Compound	Space group	System	Functional	Remark	Result	experiment
CsI$_2$Br	Pnma	-	HSE	-	theoretical E$_g$ (direct) 2.87 eV	-
AcTc$_4$Si$_2$	Cmmm	-	GGA-PBE	-	ΔE$_f$ -0.4 eV atom⁻¹	-
CsPdSi	C2/m	-	r²SCAN	-	atomic volume 40 A^3/atom	-
cation-first AlInP$_2$/GaAs interface with GaAs under +0% strain	-	-	GGA-PBEsol	-	abs(ε$_{barrier}$) 0.247 %	-
Tl$_3$VSe$_4$	I$\bar{4}$3m	-	r2SCAN+rVV10	-	atomic volume 29 A^3/atom	-
K$_2$BeO$_2$	P2$_1$/c	-	evGW0	-	theoretical E$_{gap}$ 6.3 eV	-
Li$_2$EuS$_2$	P$\bar{3}$m1	-	r²SCAN	the magnetic order is undecided	highest magnetic moment on any atom 6.83 μB; net magnetization 0.83 T; energy of the lowest non-ferromagnetic order relative to the ferromagnetic state 0.0 meV per magnetic atom	-
BaAu2	P6/mmm	-	r2SCAN+rVV10	-	total magnetic moment per atom 0.0 μB/atom	-
MgSc2O4	Fd-3m	-	r²SCAN	-	ΔE$_f$ -3.6 eV atom⁻¹	-
LaPtIn	P-62m	-	r²SCAN	-	mass density 10.35 g/cm^3; ΔE vs. competing phases -59 meV per atom; cohesive energy 5.10 eV atom⁻¹; DOS at the Fermi level 0.76 per eV per atom	-
4H-SiC crystal grown in hydrogen (10^−1 bar, 2100 °C, anion share 1) with Al incorporated at 10^19.1 cm⁻³ and then heat-treated at 1200 °C	-	-	VASP (PBEsol with hybrid band edges)	hydrogen from H2 or its compound with the anion, whichever gives it the lower chemical potential	log₁₀ of the free-hole density n$_h$ in cm⁻³ 16.72; acceptor level measured from the valence-band edge 0.354 eV; supersaturation in energy terms -0.911 eV	-
K$_4$SnSe$_4$	Pnma	-	r2SCAN+rVV10	-	mass density 3.21 g/cm^3; ΔE vs. competing phases -34 meV per atom; cohesive energy 3.20 eV atom⁻¹	K4SnSe4 (orthorhombic): density = 3.13 g/cm³ (single crystal, calculated from X-ray cell)
Si: the Si(001) surface with 2 As, 1 P and 1 H added, structure 63856a	-	-	our DFT code (PBEsol)	-	energy change from the start 0.09 eV	-
ScNi$_4$Sn	F$\bar{4}$3m	-	r²SCAN	-	atomic volume 13 A^3/atom	volume = 13.67 Å³/atom (diffraction)
Eu$_2$PaO$_4$Cl	P4/mmm	-	r2SCAN, for its lowest face	-	specific surface energy 0.33 J/m2; work function 3.29 eV	-
Gd$_2$Ni$_4$GaP$_3$	P4mm	-	r²SCAN	-	total magnetic moment per atom 0.0 μB/atom	-
BaCuAs	P6$_3$/mmc	-	GGA-PBE	-	ΔE$_f$ -0.8 eV atom⁻¹	-
MgHfN$_2$	R$\bar{3}$m	-	r²SCAN	-	bulk modulus B$_0$ 197 GPa	-
AlTaO$_4$	Cmmm	-	r2SCAN+rVV10	-	ΔE$_f$ -3.2 eV atom⁻¹	-
AcMgSi	P6$_3$/mmc	-	r²SCAN	-	mass density 5.63 g/cm^3; ΔE vs. competing phases 41 meV per atom; cohesive energy 3.78 eV atom⁻¹; DOS at the Fermi level 0.40 per eV per atom	-
ScNiAs	Pnma	-	r²SCAN	-	total magnetic moment per atom 0.0 μB/atom	-
chalcopyrite ZnSiP$_2$	I$\bar{4}$2d	-	HSE06+D3	-	total magnetic moment per atom 0.0 μB/atom	-
Pa$_2$NiIn$_4$Te$_2$	I4/mmm	-	r²SCAN	-	highest magnetic moment on any atom 1.01 μB; net magnetization 0.00 T; Fermi-level spin polarization magnitude 0.0 %; energy of the lowest non-ferromagnetic order relative to the ferromagnetic state -29 meV per magnetic atom	-
KBaPt4	F-43m	-	GGA-PBE	-	ΔE$_f$ -0.5 eV atom⁻¹	-
Ti$_5$CuSb$_2$	I4/mcm	-	r²SCAN	-	atomic volume 17 A^3/atom	-
TiPt$_3$	I4/mmm	point defect V$_\text{Ti}$ (q = 0)	r²SCAN	-	change in total cell magnetization due to one vacancy 0.00 μB	-
cubic CsSrCl$_3$	-	-	r2SCAN+rVV10	-	ΔE$_f$ -2.7 eV atom⁻¹	-
K$_2$NaLu$_3$O$_6$	C2/m	-	r²SCAN	-	theoretical E$_{gap}$ 4.2 eV	-
ThSF$_2$	Cmcm	-	r²SCAN	-	mass density 7.54 g/cm^3; ΔE vs. competing phases 31 meV per atom; cohesive energy 6.30 eV atom⁻¹	-
Heusler Ru$_2$TiSn	-	(111) face	r2SCAN+rVV10	may be polar	surface formation energy 3.1 J/m2	-
Rh$_2$S$_3$	Pbcn	-	r²SCAN	-	ΔE$_f$ -0.6 eV atom⁻¹	formation enthalpy = -262.47 kJ/mol, or -0.54406 eV/atom (298 K)
BaBeS$_2$	P2$_1$/c	-	HSE	-	theoretical E$_{gap}$ 3.6 eV	-